Si (elemental silicon) (space group C2/m); r2SCAN; electron polaron mass 0.29 m₀
LiVCl₃ (space group C2/m); r²SCAN + spin-orbit coupling; orbital moment per V atom for M ∥ [0.32 0 1] -0.024 Bohr magnetons
LaIr₂Zn₂B (space group P4/mmm); r2SCAN; unsigned quadrupole coupling constant (QCC) of Ir 367 MHz; highest nuclear quadrupole resonance frequency of iridium 192 MHz
Pt3AgB (space group R-3m); r2SCAN; Pt-site V_zz -8.26 ×10²¹ V/m²; (V_xx − V_yy)/V_zz at the Pt site 0.04
Zr₂Fe₃Al (space group R-3m); r²SCAN + spin-orbit coupling; m_L(Zr) with spins along the c direction -0.016 Bohr magnetons; m_L(Fe) with spins along the c direction 0.049 Bohr magnetons; orbital magnetic moment of zirconium with spins along the a axis -0.008 Bohr magnetons; orbital magnetic moment of iron with spins along the a axis 0.046 Bohr magnetons
Si₁₁Sb₈Se₈₁ glass; HSE06 (remark: a learned potential made the glass; the network and its density may be an artifact of the potential); calculated E_g (without band tails) 2.301 eV
KCu₃S₂ (space group C2/m), on the r2SCAN structure; G₀W₀@r²SCAN; calculated bandgap energy 1.54 eV [observed: band gap 1.46 eV (powder, UV-vis absorption)]
ordered Ba₀.₅Sr₀.₅AgP (space group P-3m1); GW (G₀W₀@r²SCAN); calculated bandgap energy 0.92 eV
PtAu₄ (space group I4/m); r2SCAN; Pt-site V_zz 0.26 ×10²¹ V/m²; (V_xx − V_yy)/V_zz at the Pt site 0.00; Au-site V_zz 3.02 ×10²¹ V/m²; (V_xx − V_yy)/V_zz at the Au site 0.92; unsigned quadrupole coupling constant (QCC) of Au 40.0 MHz; highest nuclear quadrupole resonance frequency of gold 22.6 MHz
Ca₂IrCdN (space group P4/mmm); r2SCAN; visible light transmittance of a 10 nm film 36 %
Ru₅AuAl₆ (space group Immm); r2SCAN; Au-site V_zz -9.25 ×10²¹ V/m²; (V_xx − V_yy)/V_zz at the Au site 0.84; unsigned quadrupole coupling constant (QCC) of Au 122 MHz; highest nuclear quadrupole resonance frequency of gold 68.0 MHz
ordered Cd₀.₅Zn₀.₅Te (space group Cm); r²SCAN+rVV10 and r²SCAN; hole polaron effective mass 0.40 m₀